compound  symmetry  theory  remark  result  observed
CaB3O3(OH)5·4H2O  P21/c  LAK  -  calculated least direct gap 5.49 eV  -
tetragonal cadmium phosphide  -  PBE+D3  -  lattice constant a 8.739 Å; lattice constant c 12.243 Å  a = 8.754, c = 12.267 Å (diffraction)
tetragonal PbTl₄Te₃  I4/mcm, no. 140  LDA  -  formation energy -0.27 eV per atom  -
monoclinic gallium tribromide  P2₁/c, no. 14  MS2  -  formation energy -0.82 eV per atom  GaBr3 (phase not stated): formation enthalpy = -92.4 kcal/mol (298 K)
PbF2  Fm-3m  r2SCAN+D3  of the electrons alone, at long wavelengths  refractive index 1.78; birefringence 0.000  refractive index = 1.818 (cubic, single crystal, at 400 nm)
monoclinic Li₂WO₆Te  P2₁/c, no. 14  PBE+U  -  volume 12.7 Å³ per atom  volume = 12.21 Å³/atom (293 K, diffraction)
zircon-type yttrium arsenate  I4₁/amd, no. 141  r2SCAN+rVV10  -  cohesive energy 5.81 eV per atom  -
B2 nickel monoaluminide  Pm3̄m, no. 221  MS2  -  lattice constant a 2.862 Å  a = 2.88 Å
monoclinic EuKPSe₄  P2₁/m, no. 11  vdW-DF3-opt2  -  formation energy -0.98 eV per atom  -
orthorhombic cesium lead bromide  -  r2SCAN  -  cohesive energy 2.99 eV per atom  -
TiAl3-type Pd₃Ta  -  r2SCAN0  -  volume 14.9 Å³ per atom  volume = 15.01 Å³/atom (diffraction)
spinel mercury chromium sulfide  -  PBEsol  -  lattice constant a 10.165 Å  a = 10.256 Å (normal cubic spinel, 300 K, powder XRD)